BiInCs$_{2}$I$_{6}$ (No. 148), (10$\bar{1}$0) facet, slab thickness = 5.1 Å / r2SCAN / electron affinity (EA): 3.90 eV
AuNaI$_{3}$ (No. 12), (010) facet, slab thickness = 8.1 Å / TPSS / electron affinity (EA): 5.23 eV
LiGaPb2O6 (P-31m), (10-10) surface, 18.7 Å film / r2SCAN / electron affinity (EA): 6.24 eV
BiCuSF$_{2}$ (No. 63), (110) facet, slab thickness = 3.7 Å / HSE06 / electron affinity (EA): 2.89 eV
AgBO$_{2}$ (No. 122), (110) facet, slab thickness = 14.8 Å / r2SCAN / electron affinity (EA): 4.06 eV
TiCs$_{2}$F$_{6}$ (No. 225), (110) facet, slab thickness = 12.7 Å / MS-PBEl / electron affinity (EA): 2.69 eV
CdAuRbS$_{2}$ (No. 54), (001) facet, slab thickness = 3.5 Å / vdW-DF3-opt1 / electron affinity (EA): 3.38 eV
Ag$_{4}$SbSe$_{4}$ (No. 12), (110) facet, slab thickness = 7.4 Å / LDA / electron affinity (EA): 5.53 eV
ZnTe (No. 59), (010) facet, slab thickness = 13.2 Å / r2SCAN / electron affinity (EA): 3.33 eV; vs experiment: ZnTe (F-43m): electron affinity 3.53 eV
ZrTiSnS6, neutral Zr-on-Sn antisite in a sheet, 36-atom cell / HISS / electron affinity (EA): 5.56 eV
CdPb$_{4}$STe$_{4}$ (No. 166), (11$\bar{2}$0) facet, slab thickness = 8.8 Å / LDA / electron affinity (EA): 3.94 eV
InBiTe2 (R-3m), (11-20) surface, 9.0 Å film / LAK / electron affinity (EA): 3.76 eV
CrAsTe (No. 198), (001) facet, slab thickness = 12.5 Å / PBEsol / electron affinity (EA): 4.57 eV
Au$_{2}$Rb$_{2}$SeTe (No. 38), (010) facet, slab thickness = 3.5 Å / r2SCAN (remark: doubtful: the cells may differ in a second way, such as a distortion that only some of them made, so their differences needn't come from the stated change) / electron affinity (EA): 2.26 eV
AlIn$_{2}$Sb$_{3}$ (No. 44), (010) facet, slab thickness = 13.6 Å / r2SCAN / electron affinity (EA): 3.75 eV
CdSr$_{2}$Sb$_{2}$ (No. 36), (100) facet, slab thickness = 9.5 Å / HSE06 / electron affinity (EA): 3.02 eV